Computed values

| Compound | Symmetry | Case | Method | Volume [Å³/atom] | experimental value |
|---|---|---|---|---|---|
| AuCuGe | Cmcm | - | r2SCAN meta-GGA | 16 | - |
| AlIrMn2 | P1 | - | r2SCAN meta-GGA | 15 | - |
| In4As2S3 | P1 | no spin | r2SCAN+rVV10 | 28 | - |
| CuO | Cccm | - | HSE06 hybrid DFT | 10 | CuO (C2/c): volume = 10.13 Å³/atom (diffraction) |
| La2N2S2Si | Pmmn | - | r2SCAN+rVV10 | 18 | - |
| NaSe3Ti2 | P63/mmc | - | r2SCAN meta-GGA | 21 | - |
| CsCuZnF6 | Cm | - | r2SCAN+U | 15 | - |
| Pd3Ru2Sb5 | P212121 | NSP calculation | r2SCAN+rVV10 | 19 | - |